PBE run on B1 HfC (remark: without LO-TO splitting) finished: highest zone-center phonon = 428 cm-1
PET-OMAD-S+D3(BJ) (machine-learned potential) run on AlPS2Te2 [C2], +3% biaxial strain in the (001) plane (remark: without LO-TO splitting) finished: highest zone-center phonon = 505 cm-1
GFN1-xTB (tight binding) run on lead silicide (PbSi₁₁) [Cm, monoclinic] (remark: without LO-TO splitting) finished: highest zone-center phonon = 443 cm-1
CHGNet 0.3.0 (machine-learned potential) run on chalcopyrite AgGaSe₂, (001)-plane biaxial strain: -2.4% (remark: without LO-TO splitting) finished: highest zone-center phonon = 202 cm-1 [lab value: unstrained AgGaSe2 (I-42d): highest zone-centre phonon 252 cm⁻¹ (by infrared spectroscopy)]
LDA run on ordered In₀.₇₅Ga₀.₂₅Sb [P4̄3m, cubic] (remark: doubtful; without LO-TO splitting) finished: highest zone-center phonon = 194 cm-1
MS2 run on ordered Ga₀.₅Al₀.₅P [P3m1, trigonal], at a pressure of 2 GPa (remark: without LO-TO splitting) finished: highest zone-center phonon = 462 cm-1
LDA run on Mo2S2SeTe [P3m1], +0.5% biaxial strain in the (0001) plane (remark: without LO-TO splitting) finished: highest zone-center phonon = 437 cm-1
r²SCAN run on ordered In₀.₇₅Al₀.₂₅P₀.₅Sb₀.₅ [Amm2, orthorhombic] (remark: without LO-TO splitting) finished: highest zone-center phonon = 353 cm-1
PBEsol run on yttrium indium nitride (Y₂InN₃) [P3̄m1, trigonal] (remark: without LO-TO splitting) finished: highest zone-center phonon = 560 cm-1
PBEsol run on tin lead germanide (SnPbGe₂) [Pmm2, orthorhombic], (100)-plane biaxial strain: -0.8% (remark: without LO-TO splitting) finished: highest zone-center phonon = 220 cm-1
Stillinger-Weber (force field) run on CdS [P63mc], on the lattice of CdSe (remark: without LO-TO splitting) finished: highest zone-center phonon = 349 cm-1 [lab value: CdS (F-43m): highest zone-centre phonon 246 cm⁻¹ (film, 4.1 nm, 100 K, in situ resonant Raman)]
PBEsol run on TaNb3 [Fm-3m] (remark: without LO-TO splitting) finished: highest zone-center phonon = 211 cm-1